DFT results

Task: estimate the PBE result for ZrHf2Si2N5 (space group I4/mmm, tetragonal).
Answer: computed band gap 0.00 eV

Q: What does MACE-MPA-0 (machine-learned potential) give for PbSnO3 (space group Pca21)?
A: The atomic volume is 16.1 Å³/atom.
In experiments on PbSnO3 (Fd-3m), the volume is 15.39 Å³/atom (diffraction).

Task: estimate the PBEsol result for In2AsP (space group P-4m2) (-1.2% biaxial strain in the (001) plane).
Answer: min. optical phonon freq. at Γ (imag. as negative) 53.89 cm-1

Task: estimate the HSE06@PBE result for a 2D sheet of zinc aluminate (ZnAl2O4).
Answer: CBM depth below vacuum 2.51 eV

Task: estimate the PBE result for Hg3K2Ge2Se8 (space group C2, monoclinic).
Answer: volumetric mass density 5.067 g cm⁻³, average nearest-neighbour interatomic distance 2.555 Å, unit cell dimension a 10.26 Å, cell length b 9.079 Å, lattice parameter c 10.27 Å and β angle of the conventional unit cell 93.68 °
Experimentally, Hg3K2Ge2Se8 (orthorhombic) has a density of 5.659 g/cm³ (X-ray density).

Q: What does SCAN give for Au2AgInSn (space group P-6m2)?
A: The electronic DOS in a window of about ±0.2 eV centered on the Fermi energy is 0.328 states/eV per atom.

Task: estimate the PBE result for SnSrS3 (space group Pnma, orthorhombic) (+1.5% uniaxial strain along [100]).
Answer: hole effective mass (harmonic mean over directions) 0.847 mₑ

Task: estimate the PBE result for a 2D sheet of cobalt ditelluride (CoTe2).
Answer: E_vac − E_F 4.91 eV

Task: estimate the PBE result for ZrHf3O8 (space group P-4m2, tetragonal) (+3% biaxial strain in the (110) plane).
Answer: unit cell dimension a 3.630 Å, lattice parameter c 10.80 Å, volumetric mass density 8.815 g cm⁻³, average nearest-neighbour interatomic distance 2.065 Å, minimum distance from Zr to its nearest neighbors 2.073 Å and maximum first-shell Zr–neighbour separation r_max 2.073 Å

Task: estimate the LDA result for NiPdGeSi (space group Pm, monoclinic) (+5.4% shear strain between [100] and [010]).
Answer: average nearest-neighbour interatomic distance 2.327 Å, minimum distance from Ge to its nearest neighbors 2.334 Å and maximum first-shell Ge–neighbour separation r_max 2.840 Å

Task: estimate the PBE+U result for VZnTlO4 (space group P2_1, monoclinic).
Answer: largest single-site spin moment (m_max) 0.000 Bohr magnetons

Q: What does PBEsol give for AlB2-type yttrium diboride (space group P6/mmm, hexagonal) (-1% uniaxial strain along [11-20]) (remark: without LO-TO splitting)?
A: The maximum zone-center phonon frequency (no LO-TO splitting) is 630 cm-1.